* Hg2SSe [P3m1], -3% biaxial strain in the (0001) plane: Stillinger-Weber (force field) (remark: without LO-TO splitting) top zone-centre optical mode 346 cm-1
* In₅BN₆ [P31m]: PET-MAD-S 1.6 (machine-learned potential) (remark: without LO-TO splitting) top zone-centre optical mode 791 cm-1
* Al₃AsS₃ [R3m]: PET-OMat-S (machine-learned potential) (remark: without LO-TO splitting) top zone-centre optical mode 291 cm-1
* Cd2AsCl [P3m1], -1.2% biaxial strain in the (0001) plane: CHGNet 0.3.0 (machine-learned potential) (remark: without LO-TO splitting) top zone-centre optical mode 157 cm-1
* TaNb₄As₅ [C2/m]: MACE-MPA-0 (machine-learned potential) (remark: without LO-TO splitting) top zone-centre optical mode 227 cm-1
* Al₂NP [R3m], +1.6% uniaxial deformation along [1-100], cell otherwise fixed: PET-OMat-S (machine-learned potential) (remark: without LO-TO splitting) top zone-centre optical mode 624 cm-1
* KF [Fm-3m], +0.8% biaxial strain in the (001) plane: r²SCAN (remark: without LO-TO splitting) top zone-centre optical mode 204 cm-1 [measured: unstrained KF (Fm-3m): highest zone-centre phonon 185.8 cm⁻¹]
* YGaO₃ [R3c]: MACE-MPA-0 (machine-learned potential) (remark: without LO-TO splitting) top zone-centre optical mode 642 cm-1